DFT results

perovskite KCuF3 (I4/mcm) was studied in r²SCAN+rVV10 (remark: in its own antiferromagnetic order), where its magnetic moment equals 0.00 μB per atom.
CoF2 (P42/mnm) was studied in PBE+D3 (remark: D3 may have made this false; in its own antiferromagnetic order), where its magnetic moment equals 0.00 μB per atom.
C14 Laves phase NbFe2 (P63/mmc) was studied in revPBE, where its magnetic moment equals 0.36 μB per atom.
Within rev-vdW-DF2, La5Si3 (I4/mcm) is found to have a magnetic moment of 0.00 μB per atom.
C15 LaRu2 (Fd-3m) was studied in B3LYP, where its magnetic moment equals 0.08 μB per atom.
GdAgGe (P-62m) was studied in PBE (remark: in its own antiferromagnetic order), where its magnetic moment equals 0.00 μB per atom.
Within vdW-DF3-opt2, LuCo3B2 (P6/mmm) is found to have a magnetic moment of 0.00 μB per atom.
V6O13 (C2/m) was studied in HSE06, where its magnetic moment equals 0.21 μB per atom.
Within r²SCAN+D4, Magnéli phase Ti4O7 (remark: in its own antiferromagnetic order) is found to have a magnetic moment of 0.00 μB per atom.
wakefieldite (CeVO4) was studied in r²SCAN+U (remark: in its own antiferromagnetic order), where its magnetic moment equals 0.00 μB per atom.
In the lab, Tm (P63/mmc) shows a saturation moment per atom of 7.14 μB. Within r²SCAN, hcp Tm (P63/mmc) (remark: 4f moments left out) is found to have a magnetic moment of 0.60 μB per atom.
VAu2 (Cmcm) was studied in optB86b-vdW (remark: in its own antiferromagnetic order), where its magnetic moment equals 0.00 μB per atom.
BiCu3O2(SeO3)2Cl (Pmmn) was studied in HSE06, where its magnetic moment equals 0.20 μB per atom.
La5Ge3 (P63/mcm) was studied in vdW-DF3-opt2, where its magnetic moment equals 0.00 μB per atom.
Experimentally, MnSi (P213) has a saturation moment per atom of 0.2 μB (below Curie temperature). B20 MnSi (P213) was studied in optB88-vdW, where its magnetic moment equals 0.48 μB per atom.
In experiments on CuAs2O4 (P42/mbc), the saturation moment per atom is 0.15 μB (tetragonal trippkeite (schafarzikite type), 1.85 K, SQUID magnetization). trippkeite (CuAs2O4) was studied in r²SCAN+D3, where its magnetic moment equals 0.14 μB per atom.